Computed values

ScPb$_2$BiO$_6$ (space group Amm2); r²SCAN; lattice constant a: 8.297 Å; unit cell dimension b: 5.921 Å; lattice parameter c: 5.977 Å; theoretical density: 8.644 g/cm^3; mean nearest-neighbor separation: 2.129 Å
orthorhombic SiSe$_2$ (space group Ibam); r²SCAN+D3(BJ) (remark: without LO-TO splitting); highest optical phonon frequency at Γ: 508 cm⁻¹ [observed: highest zone-centre phonon 515 cm⁻¹ (bulk chain structure of edge-sharing tetrahedra, Raman)]
Si$_2$Mo$_2$CN (space group Cmmm); GGA-PBEsol; volume per atom: 11.5 A^3/atom
Li2In3Sn2Pb (space group Pmmm), -0.75% biaxial strain in the (001) plane; GGA-PBE; lattice constant a: 4.499 Å; unit cell dimension b: 4.681 Å; lattice parameter c: 9.495 Å; theoretical density: 6.668 g/cm^3; mean nearest-neighbor separation: 3.233 Å; minimum distance from Pb to its nearest neighbors: 3.246 Å